First-principles data

rev-vdW-DF2 run on InBSb₂ (Pmma, no. 51) finished: density = 5.778 g/cm³, mean distance to the nearest neighbour = 2.465 Å, lattice constant a = 6.002 Å, lattice constant b = 3.578 Å, lattice constant c = 9.880 Å, mean distance from the In site to its 3 nearest neighbours = 3.440 Å
PBE run on Ru₂Co₄InAl intermetallic (R3̄m, no. 166) finished: density = 9.044 g/cm³, mean distance to the nearest neighbour = 2.499 Å, lattice constant a = 4.211 Å, lattice constant c = 20.79 Å, mean distance from the Ru site to its 14 nearest neighbours = 2.757 Å
PBEsol run on platinum nitride (Pt₃N) (P6₃22, no. 182) finished: density = 18.51 g/cm³, mean distance to the nearest neighbour = 2.114 Å, lattice constant a = 5.182 Å, lattice constant c = 4.622 Å, mean distance from the Pt site to its 2 nearest neighbours = 2.114 Å
PBE run on KAlHf2O6 (Amm2) finished: density = 6.035 g/cm³, mean distance to the nearest neighbour = 2.031 Å, lattice constant a = 7.951 Å, lattice constant b = 5.652 Å, lattice constant c = 6.356 Å, mean distance from the Al site to its first shell of neighbours = 1.752 Å
PBEsol run on cobalt iron chromium sulfide (CoFeCr₄S₈) (F4̄3m, no. 216) (remark: not the ground state; doubtful) finished: density = 4.319 g/cm³, mean distance to the nearest neighbour = 2.218 Å, lattice constant a = 9.622 Å, mean distance from the Co site to its 4 nearest neighbours = 2.134 Å
r²SCAN run on NbRh (P4/mmm) finished: density = 10.40 g/cm³, mean distance to the nearest neighbour = 2.787 Å, lattice constant a = 2.848 Å, lattice constant c = 3.853 Å, mean distance from the Rh site to its 14 nearest neighbours = 2.957 Å [experimental value: a = 2.842, c = 3.809 Å (diffraction)]
PBE run on tantalum sulfide (Ta₂S₅) (I4/mmm, no. 139) finished: density = 3.599 g/cm³, mean distance to the nearest neighbour = 2.333 Å, lattice constant a = 6.506 Å, lattice constant c = 11.38 Å, shortest distance from Ta to another atom = 2.289 Å
PBEsol run on Li4TiS4 (I-42m) finished: density = 1.865 g/cm³, mean distance to the nearest neighbour = 2.349 Å, lattice constant a = 5.859 Å, lattice constant c = 10.58 Å, mean distance from the Li site to its 4 nearest neighbours = 2.483 Å
LDA run on Tl₂SbBi (P4̄m2, no. 115) finished: density = 8.270 g/cm³, mean distance to the nearest neighbour = 2.876 Å, lattice constant a = 4.719 Å, lattice constant c = 6.669 Å, mean distance from the Tl site to its 4 nearest neighbours = 2.889 Å
PBEsol run on hafnium tungsten tantalum carbide (HfWTaC₃) (P3m1, no. 156) finished: density = 14.50 g/cm³, mean distance to the nearest neighbour = 2.214 Å, lattice constant a = 3.153 Å, lattice constant c = 7.705 Å, mean distance from the Hf site to its 6 nearest neighbours = 2.273 Å
PBE+D3(BJ) run on AlB₅N₄P₂ (P3m1, no. 156) finished: density = 2.910 g/cm³, mean distance to the nearest neighbour = 1.685 Å, lattice constant a = 2.640 Å, lattice constant c = 18.81 Å, mean distance from the Al site to its 3 nearest neighbours = 1.855 Å
rVV10 run on Ge₂SbInTe₅ (P3m1, no. 156) finished: density = 5.967 g/cm³, mean distance to the nearest neighbour = 2.971 Å, lattice constant a = 4.318 Å, lattice constant c = 35.15 Å, mean distance from the In site to its 3 nearest neighbours = 2.921 Å [experimental value: Ge2SbInTe5 (trigonal, P-3m1): density 6.4356 g/cm³ (X-ray density from lattice parameters)]
PBE+D3(BJ) run on rhombohedral Sb₂Se₃ finished: density = 6.105 g/cm³, mean distance to the nearest neighbour = 2.833 Å, lattice constant a = 4.020 Å, lattice constant c = 28.02 Å, mean distance from the Se site to its first shell of neighbours = 2.886 Å [experimental value: Sb2Se3 (Pnma): density 5.81 g/cm³ (300 K); Sb2Se3 (R-3m): a = 4.02 Å (film, 15 nm, RHEED)]
PBE run on Ir (Fd3̄m, no. 227) finished: density = 20.42 g/cm³, mean distance to the nearest neighbour = 2.697 Å, lattice constant a = 7.212 Å, mean distance from the Ir site to its first shell of neighbours = 2.820 Å [experimental value: Ir (fcc, Fm-3m): density 22.65 g/cm³ (0 K)]
r²SCAN run on B1 PbS finished: density = 7.456 g/cm³, mean distance to the nearest neighbour = 2.987 Å, lattice constant a = 5.974 Å, mean distance from the Pb site to its 6 nearest neighbours = 2.987 Å [experimental value: density 7.5 g/cm³ (cubic), a = 5.935 Å (rock salt, 300 K)]
PBE run on SiC₄ (R3m, no. 160) finished: density = 3.322 g/cm³, mean distance to the nearest neighbour = 1.618 Å, lattice constant a = 2.777 Å, lattice constant c = 34.18 Å, mean distance from the Si site to its 4 nearest neighbours = 1.796 Å
PBEsol run on Ti2C (Fd-3m), +1.6% biaxial strain in the (110) plane finished: density = 4.478 g/cm³, mean distance to the nearest neighbour = 2.095 Å, shortest distance from C to its first shell of neighbours = 2.090 Å, longest distance from C to its first shell of neighbours = 2.107 Å, strain normal to the (110) plane = -0.848 %
PBE run on hcp Al finished: density = 2.695 g/cm³, mean distance to the nearest neighbour = 2.839 Å, lattice constant a = 2.839 Å, lattice constant c = 4.764 Å, mean distance from the Al site to its 12 nearest neighbours = 2.865 Å [experimental value: Al (phase not stated): density 2.7 g/cm³ (4.2 K, 99.7% purity)]
rev-vdW-DF2 run on magnesium lead oxide (MgPbO₂) (P4/nmm, no. 129) finished: density = 5.990 g/cm³, mean distance to the nearest neighbour = 2.167 Å, lattice constant a = 3.997 Å, lattice constant c = 9.144 Å, mean distance from the Pb site to its 4 nearest neighbours = 2.335 Å
LDA run on titanium fluoride (TiF) (F4̄3m, no. 216), pressurized to 10 GPa finished: density = 4.508 g/cm³, mean distance to the nearest neighbour = 2.000 Å, shortest distance from Ti to another atom = 2.000 Å
PBEsol run on CeAl₄ intermetallic (I4/mmm, no. 139) finished: density = 4.155 g/cm³, mean distance to the nearest neighbour = 2.688 Å, lattice constant a = 4.187 Å, lattice constant c = 11.31 Å, mean distance from the Ce site to its 16 nearest neighbours = 3.365 Å [experimental value: density 4.253 g/cm³ (tetragonal, X-ray density), a = 4.37 Å (body-centred tetragonal)]
PBE run on potassium sodium indium arsenide (K₂NaInAs₂) (Ibam, no. 72) finished: density = 3.343 g/cm³, mean distance to the nearest neighbour = 3.033 Å, lattice constant a = 6.826 Å, lattice constant b = 15.52 Å, lattice constant c = 6.860 Å, mean distance from the In site to its 4 nearest neighbours = 2.764 Å [experimental value: a = 6.771, b = 15.288, c = 6.783 Å (diffraction, on the paper's own axes); K2NaInAs2 (orthorhombic): density 3.461 g/cm³ (calculated from X-ray cell)]
PBE run on γ′-Fe₄C, +3% isotropic strain within the (001) plane finished: density = 7.103 g/cm³, mean distance to the nearest neighbour = 2.042 Å, shortest distance from Fe to its first shell of neighbours = 1.835 Å, longest distance from Fe to its first shell of neighbours = 2.739 Å, strain normal to the (001) plane = -2.420 %
PBEsol run on Pb₃Ge₂S₅ (R3̄m, no. 166) finished: density = 6.729 g/cm³, mean distance to the nearest neighbour = 2.800 Å, lattice constant a = 3.997 Å, lattice constant c = 49.60 Å, mean distance from the S site to its 6 nearest neighbours = 2.843 Å
PBEsol run on BaHg₃ intermetallic (Pm3̄m, no. 221) finished: density = 10.50 g/cm³, mean distance to the nearest neighbour = 3.458 Å, lattice constant a = 4.890 Å, mean distance from the Ba site to its 12 nearest neighbours = 3.458 Å
r²SCAN run on cesium bismuth niobium oxide (CsBiNb₂O₇) (P4/mmm, no. 123) finished: density = 6.185 g/cm³, mean distance to the nearest neighbour = 2.110 Å, lattice constant a = 3.886 Å, lattice constant c = 11.37 Å, mean distance from the Bi site to its 12 nearest neighbours = 2.703 Å
PBE+D3(BJ) run on ordered Sn₀.₅Si₀.₅S₂ (P4̄m2, no. 115) finished: density = 3.318 g/cm³, mean distance to the nearest neighbour = 2.295 Å, lattice constant a = 3.534 Å, lattice constant c = 11.02 Å, mean distance from the Sn site to its 4 nearest neighbours = 2.393 Å
PBE run on K₂NCl (P6̄m2, no. 187) finished: density = 1.756 g/cm³, mean distance to the nearest neighbour = 2.649 Å, lattice constant a = 4.604 Å
PBEsol run on TaAl intermetallic (P4/mmm, no. 123) finished: density = 10.54 g/cm³, mean distance to the nearest neighbour = 2.802 Å, lattice constant a = 2.802 Å, lattice constant c = 4.175 Å, mean distance from the Ta site to its 12 nearest neighbours = 2.853 Å
PBE run on ordered Ta₀.₅Nb₀.₅N (Imm2, no. 44) finished: density = 11.45 g/cm³, mean distance to the nearest neighbour = 2.226 Å, lattice constant a = 2.913 Å, lattice constant b = 2.915 Å, lattice constant c = 10.31 Å, mean distance from the N site to its 6 nearest neighbours = 2.239 Å
PBEsol run on Mg₄ZrSiO₈ (C2/m, no. 12) finished: density = 3.801 g/cm³, mean distance to the nearest neighbour = 1.901 Å, lattice constant a = 10.36 Å, lattice constant b = 5.924 Å, lattice constant c = 6.006 Å, β of the conventional cell = 125.2 °
PBEsol run on LiAg₂Ga intermetallic (Fm3̄m, no. 225) finished: density = 7.938 g/cm³, mean distance to the nearest neighbour = 2.708 Å, lattice constant a = 6.254 Å, mean distance from the Ga site to its 8 nearest neighbours = 2.708 Å